At the r2SCAN meta-GGA level, tetragonal ordered Sn0.25Si0.75O2 in P-4m2, tetragonal shows a formation energy from the elements of -2.5 eV per atom. At the DFT-LDA level, tetragonal ordered W0.75Mo0.25O3 in P4mm, tetragonal shows a volume of 14 Å³ per atom. At the GGA-PBE level, rhombohedral SrAl2HfO6 in R32, rhombohedral shows a calculated electronic band gap of 3.7 eV. According to r2SCAN meta-GGA, hcp Y in P63/mmc has a density of states within about 0.2 eV of the Fermi energy of 1.790 states/eV per atom. At the GGA-PBEsol level, TiNiSi4 in F222 shows a d_max from Si to its first coordination shell of 2.690 Å. At the PET-OMAD-S (machine-learned potential) level, tetragonal Ca2CdSnS4 in P4/mmm, tetragonal shows a volume of 22 Å³ per atom. At the GGA-PBEsol level, tetragonal ordered Sn0.5Ge0.25Si0.25 in P-4m2, tetragonal shows a bulk modulus K of 57 GPa. In experiments on Cd0.5Zn0.5S0.5Se0.5 (wurtzite, P63mc), the band gap is 2.43 eV (film, 300 K, optical transmission). According to PW91, trigonal CdZnSSe in P3m1, trigonal has a calculated direct gap E_g,dir of 0.572 eV. According to PET-OMat-S (machine-learned potential), rhombohedral HgMnSSe in R3m, rhombohedral has a bulk modulus K of 17 GPa. At the GGA-PBE level, hexagonal PbInNH2 in P-6m2, hexagonal (constrained to the CaInNH2 lattice) shows a calculated electronic band gap of 0.0 eV. At the mBJ level, rhombohedral Li2TaNbO6 in R3, rhombohedral (remark: doubtful) shows an electron effective mass m* of 2.01 m_0. According to WC, rhombohedral AgCu4NiSn2 in R3m, rhombohedral (under 4 GPa pressure) has a volume of 14 Å³ per atom. At the GGA-PBE level, MgCuPBr in Pmm2 shows a density ρ of 3.410 g/cm^3, a nearest-neighbor distance averaged over all atoms of 2.392 Å, a cell length a of 3.569 Å, a cell length b of 4.306 Å, a length of lattice vector c of 6.296 Å and an average of the 4 shortest interatomic distances from the Br site of 2.706 Å. According to PET-OMat-S (machine-learned potential), tetragonal TiSi3O8 in P-4m2, tetragonal (uniaxial strain ε = +1% along [001]) has a volume of 19 Å³ per atom. According to r2SCAN meta-GGA, monoclinic TiSiO4 in C2/m, monoclinic (uniaxial strain ε = +3% along [010]) has a hole effective mass (harmonic mean over directions) of 1.964 m_0, a strain energy E_s of 8.246 meV per atom and a uniaxial stress (tension positive) of 9.167 GPa. According to optB86b-vdW, TiNi in P4/nmm (+3% biaxial strain in the (001) plane) has a density of states at the Fermi level of 1.398 states/eV per atom, an avg. Fermi velocity v_F of 1.976 10⁵ m/s, a strain energy E_s of 15.96 meV per atom and a mean biaxial stress (tension positive) of 6.062 GPa. At the SevenNet-l3i5 (machine-learned potential) level, MoCrB4 in P6/mmm (+0.75% uniaxial strain along [1-100]) shows a strain energy E_s of 0.510 meV per atom and a uniaxial stress (tension positive) of 2.636 GPa. At the PET-OMat-S (machine-learned potential) level, monoclinic RuNiSi2 in P2_1, monoclinic shows a formation energy from the elements of -0.6 eV per atom. At the PET-OMat-S (machine-learned potential) level, cubic Cd3GaC in Pm-3m, cubic (remark: without LO-TO splitting) shows a top zone-centre optical mode of 383 cm⁻¹. According to GGA-PBE, tetragonal BaPbTi2O6 in I4mm, tetragonal ((110) biaxial strain, ε = +2%) has a cell length a of 5.514 Å, a density ρ of 6.188 g/cm^3, a nearest-neighbor distance averaged over all atoms of 2.020 Å, a distance from lead to the closest atom in its first coordination shell of 2.436 Å, a d_max from Pb to its first coordination shell of 2.492 Å and a strain perpendicular to the (110) plane of -1.614 %. Experiment gives CsI (Pm-3m) a band gap of 6.2 eV. According to GW (G0W0@PBE), CsCl-type CsI in Pm-3m, cubic has a calculated direct gap E_g,dir of 5.583 eV. At the PET-MAD-S 1.6 (machine-learned potential) level, Pt2IrNiSi4 in Pm (+3% uniaxial strain along [001]) shows a strain energy E_s of 7.599 meV per atom and a uniaxial stress (tension positive) of 5.704 GPa. In the lab, RbOs2O6 (Fd-3m) shows a volume of 14.34 Å³/atom (2 K, diffraction). At the GGA-PBEsol level, RbOs2O6 β-pyrochlore shows a volume of 15 Å³ per atom. At the GGA-PBEsol level, In2SbAlN4 in I-4 shows a density ρ of 6.104 g/cm^3, a nearest-neighbor distance averaged over all atoms of 2.024 Å, a cell length a of 4.906 Å, a length of lattice vector c of 9.819 Å and an average of the 4 shortest interatomic distances from the Sb site of 2.251 Å. At the PET-OMat-S (machine-learned potential) level, rhombohedral TlLuTe2 in R-3m, rhombohedral shows a lowest zone-center optical phonon frequency (negative if imaginary) of 37.08 cm⁻¹. At the GGA-PBEsol level, trigonal HgZn5SeTe5 in P3m1, trigonal shows an elastic stiffness c44 of 12.90 GPa. At the GGA-PBEsol level, orthorhombic SrMgMn2O5 in Pmmm, orthorhombic (remark: not the ground state) shows a density ρ of 4.861 g/cm^3, a nearest-neighbor distance averaged over all atoms of 2.015 Å, a cell length a of 3.594 Å, a cell length b of 5.348 Å, a length of lattice vector c of 5.363 Å and an average of the 10 shortest interatomic distances from the Mg site of 2.588 Å. At the PET-MAD-S 1.6+D3(BJ) (machine-learned potential) level, D019 Ti3Ga in P63/mmc (-0.75% uniaxial strain along [11-20]) shows a lowest zone-center optical phonon frequency (negative if imaginary) of 146.2 cm⁻¹. At the GFN1-xTB (tight binding) level, β-Si3N4 (under 10 GPa pressure) shows a lowest zone-center optical phonon frequency (negative if imaginary) of 133.1 cm⁻¹. In the lab, MnPtGe (P-62c) shows a saturation moment per atom of 1.1 μB (powder, 1.8 K, SQUID magnetometry). At the AM05 level, MnPtGe in P63/mmc shows a magnetization M of 1.2 μB/atom. At the HSE06@PBE level, trigonal Al6P5As in P3m1, trigonal (under 2 GPa pressure) shows a calculated electronic band gap of 1.9 eV. At the TPSS level, orthorhombic Ag4Pd in Ccce, orthorhombic (remark: doubtful: it includes the strain energy of another functional's geometry) shows a formation energy from the elements of 0.3 eV per atom.